Calculated properties

A (10-10)-oriented surface of Nb2FeGa3 in #194 (13.1 Å film) was studied in HISS, where its net magnetization equals 0.41 μB per atom.
TiTaO4 in P2/c was studied in r2SCAN+rVV10, where its net magnetization equals 0.17 μB per atom.
Within r2SCAN, a (010) thin film of RbCo3O6 (about 13 Å thick (on the ordered crystal's own axes), with Rh for the outermost Co) is found to have a net magnetization of 0.20 μB per atom.
A (11-20)-oriented surface of PdNi5 in #187 (3.8 Å film) was studied in HISS, where its net magnetization equals 0.82 μB per atom.
Within PBEsol, the (010) surface of Co2Pd2Ni3 in Imm2 (8.8 Å film) is found to have a net magnetization of 0.95 μB per atom.
Within PBEsol, Na2ZnFeF6 in #38 is found to have a net magnetization of 0.40 μB per atom.
Within LDA+SOC, a (0001) thin film of Fe (about 8 Å thick) is found to have a net magnetization of 0.31 μB per atom.
The (100) surface of BaMnFeP2 in I-4m2 (7.6 Å film) was studied in LDA, where its net magnetization equals 0.79 μB per atom.
A (100)-oriented surface of NiCu in #62 (7.0 Å film) was studied in HSEsol, where its net magnetization equals 0.41 μB per atom.
In experiments on Fe0.5Ni0.5 (alloy, Fm-3m), the saturation moment per atom is 1.69 μB (experimental value quoted from Swartzendruber et al.). Within LDA, L10 NiFe in #123 is found to have a net magnetization of 1.48 μB per atom.
Within r2SCAN+SOC, a (001)-oriented surface of Hf2CoN2 in #139 (5.8 Å film) is found to have a net magnetization of 0.18 μB per atom.
Within r2SCAN, the (101) surface of Co4PdAl5 in P4/mmm (11.0 Å film) is found to have a net magnetization of 0.29 μB per atom.